{"compound": "Ba2Zn2GeSn", "space_group": "P-6m2", "method": "HSE06", "calculated Eg [eV]": 0.00}
{"compound": "AgAlO2", "space_group": "P63/mmc", "system": "+1.12% shear strain between [11-20] and [0001]", "method": "r2SCAN", "lowest optical phonon frequency at Γ (imaginary shown as negative) [1/cm]": 48.07, "average lattice thermal conductivity at 300 K [W m-1 K-1]": 43.11, "lattice thermal conductivity perpendicular to the c axis at 300 K [W m-1 K-1]": 45.69, "lattice thermal conductivity in the c direction at 300 K [W m-1 K-1]": 37.96, "direction-averaged lattice contribution to the thermal conductivity at 300 K with every element isotopically pure [W m-1 K-1]": 43.68}
{"compound": "AsCd2I", "space_group": "No. 122", "system": "under an applied pressure of 1 GPa", "method": "PBEsol", "volume per atom [Å³/atom]": 32.0}
{"compound": "MnTa4", "space_group": "No. 2", "method": "PET-OMat-S (machine-learned potential)", "max. Γ phonon freq. (computed cell) [1/cm]": 218.2}
{"compound": "MoNbNiTa", "space_group": "No. 216", "method": "mBEEF", "average DOS within approximately ±0.2 eV of the Fermi level [states/eV per atom]": 1.059, "average vF [10⁵ m/s]": 3.324}
{"compound": "CoPtSi2", "space_group": "No. 31", "method": "r2SCAN", "formation energy from the elements [eV per atom]": -0.56}
{"compound": "Rb2K2SeS", "space_group": "Pmn21", "method": "HSE06", "formation energy from the elements [eV per atom]": -1.14}
{"compound": "Cu2InO4", "space_group": "I41/a", "method": "HSE06", "net magnetization [μB per atom]": 0.14}
{"compound": "HgMg3S2Se2", "space_group": "Pmm2", "method": "PBEsol", "remark": "without LO-TO splitting", "highest Γ-point phonon frequency [1/cm]": 355}
{"compound": "LiGaCl4", "space_group": "I-4", "method": "MACE-MPA-0 (machine-learned potential)", "formation energy from the elements [eV per atom]": -1.53}
{"compound": "PbSc2", "space_group": "No. 194", "method": "r²SCAN-L", "formation energy from the elements [eV per atom]": -0.34}
{"compound": "Mg2Pd3Si", "space_group": "No. 166", "method": "SG4", "volume per atom [Å³/atom]": 15.7}
{"compound": "HfPd8Zr3", "space_group": "No. 71", "method": "r²SCAN+SOC", "average DOS within approximately ±0.4 eV of the Fermi level [states/eV per atom]": 0.518}
{"compound": "Al3AsP2", "space_group": "No. 119", "system": "biaxially strained by +3% in the (001) plane, cell otherwise fixed", "method": "GFN1-xTB (tight binding)", "strain energy per atom [meV/atom]": 16.97, "average in-plane stress (tensile positive) [GPa]": 3.894}
{"compound": "Br6KNaPb2", "space_group": "No. 146", "system": "uniaxial strain ε = +2.4% along [1-100]", "method": "r2SCAN", "unit-cell parameter c [Å]": 20.39, "density ρ [g/cc]": 4.382, "nearest-neighbor distance averaged over all atoms [Å]": 3.033, "shortest Pb nearest-neighbour distance [Å]": 3.006, "first-shell Pb bond distance (max.) [Å]": 3.078, "mean transverse normal strain [%]": -0.976}
{"compound": "GeMn2Pd", "space_group": "No. 123", "method": "PET-OMat-S (machine-learned potential)", "lowest optical phonon frequency at Γ (imaginary shown as negative) [1/cm]": 140.4}
{"compound": "C40 CrSi2", "space_group": "No. 180", "system": "uniaxial strain ε = +4.5% along [11-20]", "method": "LDA", "volume per atom [Å³/atom]": 11.8, "experiment": "unstrained CrSi2 (P6422): volume = 12.02 Å³/atom (diffraction)"}
{"compound": "Al2Co4InMn", "space_group": "No. 47", "method": "HLE17", "calculated Eg [eV]": 0.00}
{"compound": "Cs2LiIrCl6", "space_group": "P-3m1", "method": "r2SCAN", "lowest optical phonon frequency at Γ (imaginary shown as negative) [1/cm]": 41.89, "average high-frequency dielectric constant": 2.996, "n∞ (orientational average)": 1.731, "birefringence Δn (ne − no)": 0.011}
{"compound": "Fe2GaV", "space_group": "No. 225", "system": "-1.5% (001) biaxial strain", "method": "PET-MAD-S 1.6 (machine-learned potential)", "remark": "without LO-TO splitting", "highest Γ-point phonon frequency [1/cm]": 324}
{"compound": "In3Mg", "space_group": "No. 139", "system": "in the unit cell of TiIn3", "method": "HSE06", "remark": "without LO-TO splitting", "highest Γ-point phonon frequency [1/cm]": 233}
{"compound": "4H-SZn", "system": "uniaxial strain ε = -2.4% along [11-20]", "method": "PBEsol", "remark": "without LO-TO splitting", "highest Γ-point phonon frequency [1/cm]": 341, "experiment": "unstrained SZn (F-43m): highest zone-centre phonon = 277 cm⁻¹ (Raman scattering at room temperature)"}
{"compound": "Co2PdAl3", "space_group": "P-3m1", "method": "r2SCAN", "average DOS within approximately ±0.4 eV of the Fermi level [states/eV per atom]": 0.293, "spin polarisation of the electronic states near the Fermi level [%]": 22.78, "largest on-site spin moment [μB]": 0.965, "energy relative to the composition-weighted average of PdAl and CoAl in their Pm-3m forms [meV/atom]": 29.98}
{"compound": "ScSi2W2", "space_group": "No. 127", "method": "PET-MAD-S 1.6 (machine-learned potential)", "lowest optical phonon frequency at Γ (imaginary shown as negative) [1/cm]": 72.06}
{"compound": "ZrIrGe", "space_group": "P-6m2", "method": "optB88-vdW", "formation energy from the elements [eV per atom]": -0.73}
{"compound": "Ga4YZn3", "space_group": "No. 123", "method": "LDA", "calculated Eg [eV]": 0.00}
{"compound": "CuK4RbSb2", "space_group": "No. 166", "method": "PBEsol", "calculated minimum vertical band gap [eV]": 1.069}
{"compound": "KIrSe2", "space_group": "R3m", "method": "mBEEF", "calculated Eg [eV]": 1.30}
{"compound": "CdHg4Mg2Se7", "space_group": "No. 160", "method": "PBEsol", "Voigt–Reuss–Hill shear modulus [GPa]": 14.33, "modulus of elasticity (Hill average) [GPa]": 39.24, "elastic stiffness constant C11 [GPa]": 75.38, "elastic stiffness constant C12 [GPa]": 41.42, "elastic stiffness constant C13 [GPa]": 35.08, "elastic stiffness constant C33 [GPa]": 75.47}
{"compound": "GeRu4Si3Sr2", "space_group": "No. 38", "method": "r2SCAN", "average DOS within approximately ±0.4 eV of the Fermi level [states/eV per atom]": 0.386, "max. Γ phonon freq. (computed cell) [1/cm]": 419.1, "energy relative to the composition-weighted average of SrRu2Ge2 and SrRu2Si2 in their I4/mmm forms [meV/atom]": -3.695}
{"compound": "NaSe", "space_group": "No. 194", "method": "PBEsol", "calculated Eg [eV]": 0.44}
{"compound": "TiW5", "space_group": "P-3m1", "method": "PBEsol", "ab-plane electron-phonon resistivity at 300 K [μΩ-cm]": 4.750, "phonon-limited resistivity along the c axis at 300 K [μΩ-cm]": 5.607, "electron-phonon coupling constant λ": 0.190, "average distance an electron travels between collisions at 300 K [nm]": 20.26}